DFT results

GaAlAsSb [Pmm2] / r2SCAN meta-GGA / calculated band gap 0.47 eV
tantalum carbide [#194], started as NiAs type / DFT (PBEsol) / DOS near EF (about ±0.2 eV) 0.419 states/eV per atom / shear modulus (VRH average) 184.0 GPa / Young's modulus (Voigt–Reuss–Hill average) 462.2 GPa / relative energy (rocksalt phase = 0) 364.7 meV/atom [measured: TaC (B1, Fm-3m): shear modulus 220 GPa (300 K); TaC (Fm-3m): Young's modulus 487 GPa (nanoindentation)]